WMo3N2 in Cm, -3% biaxial strain in the (001) plane by r2SCAN -> atomic volume 11.8 Å³/atom
orthorhombic In2GaP3 in Imm2, no. 44, uniaxially strained by +0.75% along [100] by MACE-MPA-0 (machine-learned potential) -> atomic volume 24.8 Å³/atom
bcc Sn in Im-3m by PBE+D2 -> atomic volume 27.6 Å³/atom; vs experimental value: Sn (I41/amd): volume 27.05 Å³/atom (diffraction)
tetragonal Ba2F2ClI in P4mm, no. 99 by LDA -> atomic volume 24.5 Å³/atom
monoclinic WRu3O8 in P2/m, no. 10, +1.5% isotropic strain within the (001) plane by r2SCAN -> atomic volume 10.8 Å³/atom
Ga-I, under 8 GPa by r2SCAN -> atomic volume 17.6 Å³/atom; vs experimental value: Ga (Cmce) at ambient pressure: volume 19.59 Å³/atom (diffraction)
monoclinic Rb2Co3CrF12 in C2/m, no. 12 by PBE+U -> atomic volume 15.7 Å³/atom
trigonal MnSnNBi in P3m1, no. 156 by PBEsol (remark: not the ground state) -> atomic volume 21.2 Å³/atom
tetragonal Sn2Pd in I4/mmm, no. 139 by optB88-vdW -> atomic volume 23.2 Å³/atom; vs experimental value: Sn2Pd (I41/acd): volume 21.37 Å³/atom (diffraction)
tetragonal TiNi2AuZn2 in P4mm, no. 99, -1.6% isotropic strain within the (100) plane by PET-OMAD-S (machine-learned potential) -> atomic volume 13.2 Å³/atom
layered LiCoO2, -1.5% isotropic strain within the (11-20) plane by PET-MAD-S 1.6 (machine-learned potential) -> atomic volume 7.8 Å³/atom; vs experimental value: unstrained LiCoO2 (R-3m): volume 8.06 Å³/atom (diffraction)
cubic MgZnGa4O8 in F-43m, no. 216 by SevenNet-0+D3(BJ) (machine-learned potential) -> atomic volume 10.6 Å³/atom
IrRhPt6 in P-6m2 by PBEsol -> atomic volume 14.8 Å³/atom
wurtzite CdTe in P63mc by PBEsol -> atomic volume 34.4 Å³/atom; vs experimental value: CdTe (F-43m): volume 34.01 Å³/atom (diffraction)
trigonal MgCuSe2 in P3m1, no. 156 by PET-MAD-S 1.6 (machine-learned potential) -> atomic volume 23.3 Å³/atom
Ge5Si3 in P3m1, +2% biaxial strain in the (0001) plane by Tersoff (force field) -> atomic volume 22.3 Å³/atom
alpha-GeTe in R3m, no. 160, under 4 GPa by optB88-vdW -> atomic volume 26.0 Å³/atom; vs experimental value: GeTe (Fm-3m) at ambient pressure: volume 27.27 Å³/atom (diffraction)
orthorhombic Zn2SSe in Pmn2_1, no. 31 by PBE+D3(BJ) -> atomic volume 21.0 Å³/atom
NbTaW2 in Cmm2 by PET-OMat-S (machine-learned potential) -> atomic volume 17.1 Å³/atom
triclinic PtPdSe2S2 in P-1, no. 2, uniaxially strained by -1% along [001] by rev-vdW-DF2 -> atomic volume 20.9 Å³/atom
rhombohedral CoAl5 in R-3c, no. 167 by MACE-MPA-0 (machine-learned potential) -> atomic volume 14.4 Å³/atom
rhombohedral ScAlO3 in R-3c, no. 167 by PBE -> atomic volume 9.7 Å³/atom; vs experimental value: ScAlO3 (Pnma): volume 9.30 Å³/atom (293 K, diffraction)
monoclinic Si8C3Ge5 in Cm, no. 8, +2.4% isotropic strain within the (001) plane by PET-OMat-S (machine-learned potential) -> atomic volume 17.6 Å³/atom
trigonal Mo4S5Se3 in P3m1, no. 156, +1.2% isotropic strain within the (0001) plane by PET-OMat-S+D3(BJ) (machine-learned potential) -> atomic volume 18.6 Å³/atom
hexagonal MoWTe4 in P-6m2, no. 187, under 3 GPa by PBE+D3(BJ) -> atomic volume 22.8 Å³/atom
orthorhombic HfSnS4 in Cmmm, no. 65, -0.8% isotropic strain within the (001) plane by PBE -> atomic volume 23.2 Å³/atom
cubic AuInSn in F-43m, no. 216 by RPBE -> atomic volume 26.0 Å³/atom
tetragonal Mn2NiCd in P4/mmm, no. 123 by PET-OMat-S (machine-learned potential) -> atomic volume 14.9 Å³/atom
rhombohedral Hf3Zr2N5 in R-3m, no. 166, -1.5% isotropic strain within the (0001) plane by vdW-DF-C09 -> atomic volume 11.5 Å³/atom
NiAs-type SnCu in P63/mmc by PET-OMAD-S (machine-learned potential) -> atomic volume 18.2 Å³/atom; vs experimental value: volume 19.33 Å³/atom (diffraction)
hexagonal Zr3C2 in P6_3/mmc, no. 194 by r2SCAN -> atomic volume 15.9 Å³/atom
monoclinic Ti2TaCo3 in Cm, no. 8 by PET-OMat-S (machine-learned potential) -> atomic volume 13.7 Å³/atom